| Compound | Symmetry | System | experimental value | Functional | Volume [Å³/atom] |
|---|---|---|---|---|---|
| Bi6WO12 | R-3 | - | - | r²SCAN | 15 |
| Ag₃Ru₄ | R-3m | - | - | PET-MAD-S 1.6 (machine-learned potential) | 15 |
| cubic Mn₃Ga | Fm-3m | under 1.5 GPa pressure | - | SevenNet-l3i5 (machine-learned potential) | 12 |
| TiCo₂Sn | P4/mmm | (001) in-plane biaxial strain of +0.5% | unstrained TiCo2Sn (Fm-3m): volume = 14.02 Å³/atom (diffraction) | PBEsol | 14 |
| SrCuSb | P6₃/mmc | - | - | vdW-DF-cx | 25 |
| Sr₂LaInTe₄ | P2/m | - | - | PBEsol | 35 |
| Ag₃PS₄ | I-42m | - | Ag3PS4 (Pmn21): volume = 21.32 Å³/atom (diffraction) | PET-MAD-S 1.6 (machine-learned potential) | 22 |
| Gd₂Co₂B₃C | P1 | under 6 GPa pressure | - | PBEsol | 12 |
| CaGeSeO6 | P312 | - | - | HSE06 | 12 |
| post-perovskite MgGeO₃ | Cmcm | under 2 GPa pressure | MgGeO3 (C2/c) at ambient pressure: volume = 10.88 Å³/atom (293 K, diffraction) | PET-OMAD-S (machine-learned potential) | 9 |
| W₃MoCu₂Co₁₀ | P4/mmm | under 7.5 GPa pressure | - | EAM (force field) | 12 |
| Sr₄In₆O₁₂S | I-43m | - | - | PBEsol+D3(BJ) | 22 |